First-principles data

- OsSb2V4 (No. 140): GGA-PBE largest atomic spin magnetic moment 0.680 μB
- thortveitite-type manganese(II) pyrovanadate, -1.2% uniaxial deformation along [010]: SCAN largest atomic spin magnetic moment 4.341 μB [measured: unstrained Mn2V2O7 (alpha, triclinic, P-1): ordered moment 5.19 μB (single crystal, for Mn, 4 K, single-crystal neutron diffraction refinement)]
- CaMn2Sb2 (No. 164), (0001)-plane biaxial strain: -1.6%: GGA-PBEsol largest atomic spin magnetic moment 3.594 μB, energy relative to the unstrained structure 3.072 meV atom⁻¹, average in-plane stress (tensile positive) -1.137 GPa [measured: CaMn2Sb2 (P-3m1): ordered moment 3.38 μB (for Mn, by neutron diffraction, on a powder, where another study found 2.8 μB)]
- O3PbV (No. 99), FM ordering: r²SCAN largest atomic spin magnetic moment 1.000 μB